Formula; Symmetry; System; Theory; Remark; Result; expt.
PbRuTeO₆; P312, #149; at 10 GPa; hybrid DFT (HSE06); -; lowest optical phonon at the zone centre (negative if imaginary) 97.94 cm⁻¹; -
As₄SiS₈; F-43m, #216; -; r2SCAN+D4; -; "lowest optical phonon at the zone centre (negative if imaginary) 48.79 cm⁻¹; mean electronic relative permittivity 10.14; long-wavelength refractive index (mean over directions) 3.184; birefringence (extraordinary less ordinary index) 0.000"; -
K₆PbGeSe₆; Cm, #8; -; r2SCAN+D3(BJ); doubtful; hole mass (harmonic mean over directions) 0.793 m_e; -
SrLa₂Zn₃; P4/mmm, #123; on the lattice of CaLa2Zn3; DFT (r2SCAN); -; "density of states within about 0.2 eV of the Fermi level 0.721 states/eV per atom; Drude plasma energy (mean over directions) 3.639 eV; Drude plasma energy (in the basal plane) 3.836 eV; Drude plasma energy (along c) 3.207 eV; resistivity times mean free path, ρλ (mean over directions) 19.40 10⁻¹⁶ Ω m²; resistivity times mean free path, ρλ (in the basal plane) 17.45 10⁻¹⁶ Ω m²"; -
BaSrTiS₄; P2₁/m, #11; -; DFT (r2SCAN); -; volume 27 Å³/atom; -
Cs2CdCl3I; I4mm; -; DFT (r2SCAN); -; static dielectric constant 8; -
Hf₂SnS₃Se₃; P3m1, #156; -; r2SCAN+D3(BJ); without LO-TO splitting; highest zone-center phonon 350 cm-1; -
V₈Rh; I4/mmm, #139; -1.2% uniaxial strain along [001]; r2SCAN+SOC; -; density of states within about 0.2 eV of the Fermi level 1.126 states/eV per atom; -
WC-type MoN; P-6m2; +2.4% shear strain between [11-20] and [0001]; DFT (r2SCAN); without LO-TO splitting; highest zone-center phonon 533 cm-1; -
Al₃P₂As; Imm2, #44; +1.5% biaxial strain in the (100) plane; AM05; -; calculated band gap 1.3 eV; -
Ge₃N₄ (germanium(IV) nitride); P31c, #159; +3.6% biaxial strain in the (11-20) plane; DFT (r2SCAN); -; "lowest optical phonon at the zone centre (negative if imaginary) 121.8 cm⁻¹; mean electronic relative permittivity 5.036; long-wavelength refractive index (mean over directions) 2.244"; unstrained Ge3N4 (Fd-3m): refractive index = 2.4 (Brillouin scattering combined with laser ultrasonics)
Mg₆Tl₂N; Fm-3m, #225; -; AM05; -; volume 19 Å³/atom; -
ordered Ba₀.₅Sr₀.₅Zn₀.₅Cd₁.₅AlSi; P1, #1; -; DFT (PBEsol); -; calculated band gap 0.0 eV; -
Ag₂SiTeO₆; R3, #146; -; hybrid DFT (HSE06); -; calculated smallest direct gap 2.489 eV; -
ordered K₂PdTe₀.₅Se₁.₅; Cm, #8; -; DFT (r2SCAN); doubtful; static dielectric constant 10; -
Be2SSe; P-4m2; at 1.5 GPa; hybrid DFT (HSE06); -; volume 15 Å³/atom; -